Compound	Symmetry	System	measured	Theory	Computed band-gap energy [eV]
scheelite NbLaO4	-	under biaxial strain of +2% in the (001) plane, other dimensions fixed	unstrained NbLaO4 (monoclinic fergusonite, C2/c): band gap 4.35 eV (powder, UV-vis diffuse reflectance)	PBEsol	4.00
demicheleite-(Cl) (BiSCl)	-	-0.5% (001) biaxial strain	unstrained BiSCl (SbSI type, Pnma): band gap 1.89 eV	PBE0@PBE	3.19
In3AlN3Sb	Pmm2	-	-	BLYP	0.00
β-cristobalite SiO2	I-42d	+0.5% (001) biaxial strain	unstrained SiO2 (quartz, P3121): band gap 9.0 eV (approximate)	GW (G0W0 from PBE)	8.82
Nb2TaNa3O9	P-3m1	-	-	PBEsol	1.72
Sn3MoS8	R-3m	-	-	HSEsol	0.00
GeSi2O6	C2	-	-	PBEsol0	7.18
V3Ga3N8	Pm	under uniaxial strain of +3% in the [001] direction	-	HSE06	1.51
TaSi5C5Sn	P3	under uniaxial strain of +3% in the [11-20] direction	-	PBEsol	0.00
ZnMoS	Pnma	on the lattice of ZnBiS	-	HSEsol	0.51
AlScN2	P3m1	at a pressure of 16 GPa	-	HSE03	2.75
Zn5S2Se2Te	I-4m2	+3% strain along [001], no Poisson relaxation	-	PBEsol0	2.50
NbTa2Ge6	C222	+3% (010) biaxial strain	-	PBEsol	0.00
CdCa2Ge	Fmmm	under uniaxial strain of +2% in the [001] direction	-	LDA (VWN)	0.00
CoZrHfP	P21/m	under uniaxial strain of -1.5% in the [100] direction	-	PBE	0.00
GaAl3As4	P3m1	-	Ga0.25Al0.75As (alloy, F-43m): band gap 2.0 eV (300 K, indirect, Schottky barrier photoresponse)	HSE06	1.98
Al2O3	R-3	-	Al2O3 (phase not stated): band gap 9.0 eV	HSE06@PBE	7.75
InSc2N3	P-3m1	+2% (10-10) biaxial strain	-	PBEsol	0.64
Pb5S4Se	C2/m	-	-	r²SCAN	0.70
GeSi2N4	Cc	-0.75% (001) biaxial strain	-	HSE06@PBE	5.06
Si3GeO8	R-3	-	-	PBEsol	2.87
CsKSn2Cl6	P4/mmm	-	-	HSE06@PBE	1.04
In5P4As	Imm2	-	-	PBE0	1.54
Cu6AgCo	P4/mmm	-2% (001) biaxial strain	-	PBE	0.00